Experiment gives unstrained NiAl (Pm-3m) a volume of 11.96 Å³/atom (diffraction). With MEAM (force field), we obtain for β-nickel monoaluminide (-0.5% biaxial strain in the (001) plane) a volume of 11.9 Å³ per atom. With MACE-MPA-0 (machine-learned potential), we obtain for TaNb2WC2 in P3m1 (-3% biaxial strain in the (0001) plane) an energy relative to the unstrained cell of 41.20 meV/atom and a mean in-plane stress, positive in tension of -17.12 GPa. Calculations on Mg₄CdS₅ in #160 with PBE0 yield a computed band gap of 4.06 eV. With PBE, we obtain for LaSe (lanthanum monoselenide) in #225 (on the lattice of LaTe) a density of states within about 0.2 eV of the Fermi level of 0.846 states/eV per atom and a mean Fermi velocity of 5.048 10⁵ m/s. Calculations on ZnCoO₂ in #8 (-1.5% biaxial strain in the (001) plane) with PBEsol yield a net magnetic moment of 0.00 μB per atom. With PBEsol, we obtain for W₂SiN in #123 (on the lattice of Nb2SiN) a density of states within about 0.2 eV of the Fermi level of 0.890 states/eV per atom and a mean Fermi velocity of 3.824 10⁵ m/s. Calculations on FeMnLa₂O₆ in #123 with PBE yield a formation energy of -2.50 eV per atom. Calculations on W₄SSe₇ in #156 (+3.6% uniaxial strain along [1-100], other dimensions held) with HSE06@PBE yield a computed smallest direct gap of 1.325 eV.